Simulation summary

According to BLYP, GaIr2Mg [P4/mmm] (remark: doubtful: it includes the strain energy of another functional's geometry) has a ΔEf of -0.43 eV atom⁻¹. According to vdW-DF-cx, aluminium arsenate (AlAsO4) [I4_1/amd] has a CBM effective mass of 0.29 m₀. According to DFT-PBEsol, AlGa7Sb8 [R3m] has a bulk modulus K of 51 GPa. At the HSE06+BSE level, F6HgRbSc [P312] (under uniaxial strain of +2.4% in the [11-20] direction) shows a binding energy of the first direct exciton of 2.207 eV, an energy of the first bright exciton of 3.182 eV and a n at 589 nm including e–h interaction of 1.583. According to DFT-r2SCAN, RbSiH2 [C2] has a mean electronic dielectric constant ε∞ of 3.180 and a direction-averaged n(0) of 1.783. At the DFT-r2SCAN level, Al3GaN6Y2 [P-6m2] shows a CBM effective mass of 0.22 m₀. At the DFT-r2SCAN level, AsCoO4 [C2/m] (6 GPa) shows a computed smallest valence-to-conduction band gap at the same k-point of 2.023 eV. According to DFT-r2SCAN, F2O3Sr2Zr [P4/nmm] (lattice parameters set to Sr2TiO3F2 values) (remark: without LO-TO splitting) has a highest Γ-point phonon frequency of 805 cm^-1. At the OFR2 level, GeW7 [Pm-3] (lattice parameters set to V7Ge values) shows a DOS within ~0.2 eV of EF of 0.535 states/eV per atom. According to DFT-PBEsol, lanthanum yttrium oxide (LaYO3) [Imma] (remark: without LO-TO splitting) has a highest Γ-point phonon frequency of 631 cm^-1. At the rVV10 level, VWS3Se [P3m1] shows a volume of 19.0 A^3/atom. At the DFT-r2SCAN level, KAg2RhF6 [R-3] shows a volume of 15.5 A^3/atom. At the HSE12s level, Mo3SSe3Te2 [P3m1] (lattice parameters set to Zr3SSe3Te2 values) shows a magnetic moment of 0.69 μ_B/atom. At the MS2 level, Ge2Si [I4_1/amd] (ε_biax = +2% in the (110) plane) shows a strain energy per atom of 8.083 meV per atom and an average in-plane normal stress (+ tensile, − compressive) of 2.917 GPa. According to MN12-L, rock-salt MgSe [Fm-3m] has a computed band gap Eg of 3.15 eV. In the lab, MgSe (zinc blende, F-43m) shows a band gap of 4.05 eV (300 K). At the DFT-PBEsol level, InLaS2 [P6_3/mmc] shows a ΔEf of -1.41 eV atom⁻¹. According to DFT-r2SCAN, As4Hf3Rh4Ti [P-43m] (remark: without LO-TO splitting) has a highest Γ-point phonon frequency of 257 cm^-1. According to MACE-MPA-0 (machine-learned potential), CaTiO3 [R3c] has a ΔEf of -3.29 eV atom⁻¹. Experiment gives CaTiO3 (Pnma) a formation enthalpy of -1660.6 kJ/mol (298 K). At the DFT-r2SCAN level, HfNbMo6 [P4/mmm] shows a crystallographic density Dx of 10.74 g cm⁻³, a mean nearest-neighbour distance of 2.763 Å, a unit cell dimension a of 4.526 Å, a unit cell dimension c of 6.395 Å and an average of the 8 shortest interatomic distances from the Hf site of 2.786 Å. According to DFT-PBEsol, BaCa4Sn4Sr3 [Pm] has a volume of 34.5 A^3/atom. At the DFT-HSE06 level, Ca2OsO6 [P-3] (on the lattice of Sr2OsO6) shows a computed smallest valence-to-conduction band gap at the same k-point of 1.981 eV. According to GW (G0W0@r2SCAN), Ba2O6SeSr [Fm-3m] (lattice parameters set to Ba2CaSeO6 values) has a computed smallest valence-to-conduction band gap at the same k-point of 5.772 eV. According to PET-MAD-S 1.6 (machine-learned potential), Br6PRb [C2/m] (remark: doubtful: it relaxed to a cell whose proportions differ from the given one's by over 8%) has a bulk modulus K of 11 GPa. At the r2SCANh level, B3 silver(I) bromide shows a computed band gap Eg of 2.25 eV. In experiments on AgBr (Fm-3m), the band gap is 2.5 eV (powder, UV-vis diffuse reflectance).